{"compound": "intermetallic ZrNiAl", "space_group": "P-62m", "method": "PBE", "volume per atom [Å³/atom]": 16}
{"compound": "ordered WNbSe3.5Te0.5", "space_group": "Pm", "system": "+1.5% biaxial strain in the (001) plane", "method": "r²SCAN+D3(BJ)", "volume per atom [Å³/atom]": 22}
{"compound": "Sn3CGe2", "space_group": "P3m1", "method": "PBEsol", "volume per atom [Å³/atom]": 24}
{"compound": "HfGeO4", "space_group": "P-421m", "system": "-1.2% biaxial strain in the (001) plane", "method": "MACE-MPA-0 (machine-learned potential)", "volume per atom [Å³/atom]": 11, "measured": "unstrained HfGeO4 (I41/a): volume = 10.34 Å³/atom (diffraction)"}
{"compound": "scandium gallium aluminum nitride Sc3Ga2AlN6", "space_group": "Cm", "method": "SevenNet-l3i5+D3(BJ) (machine-learned potential)", "volume per atom [Å³/atom]": 12}
{"compound": "WHfO4", "space_group": "P-421m", "method": "PBE", "volume per atom [Å³/atom]": 12}
{"compound": "TiTaWVC2", "space_group": "Pm", "method": "r2SCAN", "volume per atom [Å³/atom]": 12}
{"compound": "NiAs-type CrSb", "method": "PBEsol", "volume per atom [Å³/atom]": 20, "measured": "volume = 19.88 Å³/atom (diffraction)"}
{"compound": "ordered BaZr0.5Ti0.5O3", "space_group": "P4/mmm", "system": "+2% uniaxial strain along [001]", "method": "PBEsol", "volume per atom [Å³/atom]": 14}
{"compound": "SnBi2Se4", "space_group": "I-4m2", "method": "r2SCAN", "volume per atom [Å³/atom]": 29}
{"compound": "Fe", "space_group": "Fm-3m", "method": "PBEsol", "remark": "doubtful", "volume per atom [Å³/atom]": 10, "measured": "Fe (Im-3m): volume = 11.64 Å³/atom (10 K, diffraction)"}
{"compound": "calcium osmium hydride Ca2OsH6", "space_group": "Fm-3m", "method": "PET-OMAD-S (machine-learned potential)", "volume per atom [Å³/atom]": 10}
{"compound": "hafnium vanadium niobium nitride Hf2VNbN4", "space_group": "P-6m2", "method": "PBEsol", "volume per atom [Å³/atom]": 10}
{"compound": "Sb4Se3Te3", "space_group": "Pm", "system": "-3% uniaxial strain along [100]", "method": "LDA", "volume per atom [Å³/atom]": 29}
{"compound": "ordered Cd0.5Hg0.5Se0.75Te0.25", "space_group": "Pm", "method": "PBEsol", "volume per atom [Å³/atom]": 30}
{"compound": "α-TiO", "system": "-1% biaxial strain in the (001) plane", "method": "PBEsol", "volume per atom [Å³/atom]": 10, "measured": "unstrained TiO (C2/m): volume = 10.80 Å³/atom (diffraction)"}
{"compound": "Li3Cd", "space_group": "Fm-3m", "method": "PET-MAD-S 1.6 (machine-learned potential)", "volume per atom [Å³/atom]": 18}
{"compound": "SiC", "space_group": "P3m1", "method": "PBE", "volume per atom [Å³/atom]": 11, "measured": "SiC (R3m): volume = 10.33 Å³/atom (diffraction)"}
{"compound": "ordered Sn0.5Ge0.25Si0.25O2", "space_group": "I-4", "method": "r2SCAN", "volume per atom [Å³/atom]": 10}
{"compound": "sodium bismuth telluride NaBiTe2", "space_group": "P4/mmm", "method": "AM05", "volume per atom [Å³/atom]": 31}
{"compound": "GeSc2SeTe3", "space_group": "Imm2", "system": "+3% uniaxial strain along [010]", "method": "PET-OMAD-S+D3(BJ) (machine-learned potential)", "volume per atom [Å³/atom]": 26}
{"compound": "ordered Mg0.25Cd0.75S0.5Se0.5", "space_group": "Cm", "method": "PW91", "volume per atom [Å³/atom]": 27}
{"compound": "Hg2MgTe3", "space_group": "P3m1", "method": "MACE-MPA-0 (machine-learned potential)", "volume per atom [Å³/atom]": 36}
{"compound": "tungsten chromium rhenium oxide W2CrReO12", "space_group": "Imm2", "method": "PET-OMat-S (machine-learned potential)", "volume per atom [Å³/atom]": 14}